Simulation summary

Compound	Space group	System	Functional	Remark	Result	expt.
VSe	Cmcm	W substituting for V, 1 in 16	TM	-	net spin moment of the cell 0.999 μB; largest spin moment on one atom 2.336 μB	-
Gd1 H3	P-3c1	-	GGA-PBEsol	-	lattice constant a 6.352 Å; lattice constant c 6.571 Å	a = 3.73 Å (hexagonal, metal-sublattice pseudo-cell, H/M 2.9-3.0, X-ray diffraction)
Cu1 Ni1 Pd1 Sn1	Pmmm	-	HSE	-	density of states within about 0.4 eV of the Fermi level 0.315 states/eV per atom	-
(1 0 0) Hf1 Pt8 surface	I4/mmm	16.8 Å film	HSE	-	theoretical band gap 0.00 eV	-
Ga1 In1 O4 Zn1	R3m	Pt_Zn defect, 1 in 4	HSE	-	theoretical widest gap near the Fermi level 1.247 eV; theoretical gap between filled and empty levels 1.247 eV	undoped Ga1 In1 O4 Zn1 (R-3m): band gap = 3.27 eV (powder, optical gap)
(1 1 0) Cr1 N3 Ti1 Zr1 surface	I4mm	8.7 Å film	r2SCAN+rVV10	-	work function 2.82 eV	-
(1 0 0) Ge2 In1 Pd7 surface	I4/mmm	8.0 Å film	r²SCAN	-	mean distance to the nearest neighbour 2.535 Å; distance between the film's outermost nuclei 6.134 Å; shortest distance between two atoms 2.455 Å	-
C5 Ta3 Ti1 V1	R3m	-	GGA-PBEsol	-	density of states within about 0.4 eV of the Fermi level 0.351 states/eV per atom	-
SnGeC5Si	I-4	-	HSE	-	onset of strong absorption (10 per μm) 4.230 eV; reflectance at 589 nm 22.41 %; refractive index at 589 nm 2.797; extinction coefficient at 589 nm 0.018; refractive index at 193 nm 3.565; extinction coefficient at 193 nm 1.448	-
Al1 In5	Cmmm	-	GGA-PBEsol	doubtful	density of states within about 0.2 eV of the Fermi level 0.363 states/eV per atom	-
Au4 Si1	C222₁	-	HSE12s	-	density of states within about 0.2 eV of the Fermi level 0.086 states/eV per atom	-
Cu3 Ge1 La2	Fmmm	neutral V_Ge defect, 36-atom cell, from the pure elements	GGA-PBEsol	-	formation energy 2.12 eV	-
Zr2Ta2WC5	C2/m	-	HSE12s	-	density of states within about 0.4 eV of the Fermi level 0.267 states/eV per atom	-
Mg2 Ni1 O2 S2	Cmmm	-	LDA	-	density of states within about 0.4 eV of the Fermi level 0.295 states/eV per atom; spin polarisation near the Fermi level 26.16 %; largest spin moment on one atom 0.293 μB	-
(1 1 0) Au3 Ni1 Pd2 Sn6 surface	C2/m	8.1 Å film	r²SCAN	-	surface energy 0.93 J/m²	-
ZnAl	P4/nmm	(100) surface, 4.2 Å film	HISS	doubtful	work function 4.12 eV	-